DFT results

PtPd$_{3}$Ge$_{2}$Si$_{2}$ (Amm2) was studied in r2SCAN meta-GGA, where its volume equals 15 Å³ per atom.

Within r2SCAN+SOC, Ag3Si (P63/mmc) is found to have a volume of 17 Å³ per atom.

Within DFT-LDA, MgCdO2 (R-3m) (+2% biaxial strain in the (0001) plane) is found to have a volume of 11 Å³ per atom.

Within HSE06 hybrid DFT, InGa2B2As5 (R3m) (at 3 GPa) is found to have a volume of 19 Å³ per atom.

wurtzite BP (P6$_{3}$mc) was studied in r2SCAN-L, where its volume equals 12 Å³ per atom. In experiments on BP (F-43m), the volume is 11.68 Å³/atom (diffraction).

Within r2SCAN meta-GGA, ordered Cd$_{0.75}$Hg$_{0.25}$S (R3m) is found to have a volume of 26 Å³ per atom.

FeGa3 (P42/mnm) was studied in N12, where its volume equals 15 Å³ per atom. Experiment gives it a volume of 16.07 Å³/atom (diffraction).

Within optB88-vdW, TiNbWAl (I4/mmm) is found to have a volume of 17 Å³ per atom.

LaBiAl$_{2}$O$_{6}$ (Imm2) (-3% uniaxial strain along [100]) was studied in DFT (PBEsol), where its volume equals 11 Å³ per atom.

WNb$_{2}$Si$_{2}$ (P4/mbm) was studied in SOGGA11, where its volume equals 15 Å³ per atom.

Within DFT (PBEsol), CaPb3F8 (Pm-3m) is found to have a volume of 16 Å³ per atom.

Within PET-OMat-S (machine-learned potential), Zn$_{4}$InGaO$_{7}$ (P6$_{3}$/mmc) (+3% uniaxial strain along [1-100]) is found to have a volume of 12 Å³ per atom.

wurtzite AlN (-2.25% biaxial strain in the (11-20) plane) was studied in DFT-LDA, where its volume equals 10 Å³ per atom. Experiment gives unstrained AlN (P63mc) a volume of 10.43 Å³/atom (diffraction).

Within PET-OMAD-S (machine-learned potential), ordered Sc$_{0.5}$Al$_{0.5}$N (P4/nmm) (at 3 GPa) is found to have a volume of 10 Å³ per atom.

BiScO$_{3}$ (R3c) was studied in WC, where its volume equals 13 Å³ per atom. When BiScO3 (C2) is measured, the volume is 13.73 Å³/atom (diffraction).

BaSrCaB$_{2}$O$_{6}$ (Cm) was studied in MACE-MPA-0 (machine-learned potential), where its volume equals 14 Å³ per atom.